First-principles data

1. Al2B4N3P3 (C222), neutral P vacancy (V_P) (next to 4 B), 48-atom supercell, elemental reference states: revTPSS (remark: doubtful: it includes the strain energy of another functional's geometry) formation enthalpy 2.39 eV
2. Sc2Zr2N3, slab model of the (001) surface, ca. 11 Å thick, in the ordered crystal's own setting, outermost Zr sites occupied by Sn: PBEsol electronic density of states near the Fermi level (within about 0.2 eV) 0.365 states/eV per atom
3. Ge7SSe5Te (Cm), neutral H in an interstitial position (H_i), 42-site supercell: PBEsol maximum host-atom displacement 0.385 angstrom
4. Ta4RhSn (I422): r2SCAN+rVV10 electronic density of states near the Fermi level (within about 0.4 eV) 0.787 states/eV per atom
5. AgCu2BiF8 (I422), neutral Ag-on-Cu antisite (Ag_Cu), 24-site supercell: SCAN+rVV10 (remark: doubtful: a missing or small moment may come from starting with too little spin, or none) calculated maximum gap around the Fermi energy 1.724 eV, calculated E_gap (HOMO-LUMO) 0.000 eV
6. Nb2CSe2 (P-3m1), N substituting for C (N_C), with 11.1% nitrogen: LDA (remark: doubtful: the cells may differ in a second way, such as a distortion that only some of them made, so their differences needn't come from the stated change) electronic density of states near the Fermi level (within about 0.4 eV) 0.251 states/eV per atom
7. ScCo2ZnGe2 (P-3m1), Ga substituting for Zn (Ga_Zn), site fraction 1/6: LDA (remark: doubtful: it includes the strain energy of another functional's geometry) ΔE_sub -0.01 eV
8. Ni3AgCu4 (Pmm2): HSE06 magnetic moment per atom 0.36 μB per atom
9. NbAu2Ag, slab model of the (110) surface, around 8 angstroms thick, outermost silver swapped out for copper: r2SCAN work function φ 4.44 eV
10. Zr2SeTe3 (P-3m1), 2D form, thickness 1 layer: HISS (remark: doubtful) calculated smallest valence-to-conduction band gap at the same k-point 0.313 eV
11. LiCdI3 (C2/m), 2D form, 2 layers thick: HSE06+D3 average nearest-neighbor distance 2.806 angstrom, height difference Δz between the highest and lowest atoms 22.03 angstrom, mean spacing of neighbouring layers 11.94 angstrom
12. γ-SrRh2As2: r2SCAN+SOC electronic density of states near the Fermi level (within about 0.2 eV) 0.646 states/eV per atom
13. Au6CuIn2 (P42/mnm): PET-OMat-S (machine-learned potential) elastic tensor component C44 26.99 GPa, ν_VRH 0.425, longitudinal sound velocity vl (polycrystalline) 2.948 km/s, isotropic aggregate VS 1.065 km/s, θD from elastic constants 137.0 K
14. SmC3O6H3 (R3m): HSE06 electronic density of states near the Fermi level (within about 0.4 eV) 0.204 states/eV per atom, near-EF spin polarization 100 %, maximum atom-resolved spin moment 4.977 μB
15. BiSeBr, neutral Br vacancy (V_Br) in a sheet, 36-site supercell: PBEsol (remark: doubtful) VBM depth below vacuum 5.05 eV
16. Sc3Fe4Ge2Si2 (Immm): HSE12s (remark: not the ground state) electronic density of states near the Fermi level (within about 0.4 eV) 0.316 states/eV per atom, near-EF spin polarization -31.35 %, maximum atom-resolved spin moment 3.262 μB
17. NiAs-type CoS (P63/mmc): PET-OMAD-S (machine-learned potential) volume 11.9 Å³ per atom [measured: volume = 12.66 Å³/atom (diffraction)]
18. HfFe4Al (F-43m), Zr substituting for Hf (Zr_Hf), site fraction 1/4: AM05 (remark: doubtful: it includes the strain energy of another functional's geometry) ΔE_sub 0.11 eV
19. RaCd2As2(11-20) surface (P-3m1), 4.5 Å thick film: HSE06 VBM depth below vacuum 4.13 eV
20. TaNb2Mo5 (I4/mmm), (100) surface, 4.5 Å film: HSE06 (remark: doubtful: it includes the strain energy of another functional's geometry) E_surf 3.02 J m⁻²
21. L12 ScRh3(111) surface, 4.5 Å thick film: PBEsol+DMFT max. long-lived d moment (PM state) 0.149 μB, maximum instantaneous local moment of a d shell 1.250 μB, quasiparticle mass renormalization 1.202
22. MgLa2Pt3Zn4 (P-4m2), neutral Zn self-interstitial (Zn_i), 30-atom supercell, elemental reference states: r2SCAN+SOC (remark: doubtful: it includes the strain energy of another functional's geometry) formation enthalpy 0.86 eV
23. CsAgTeS3(001) surface (P21/c), 8.2 Å thick film: r2SCAN E_vac − E_CBM 2.75 eV
24. Hf2RuRh(110) surface (Fm-3m), 4.6 Å thick film: PBEsol E_surf 1.95 J m⁻²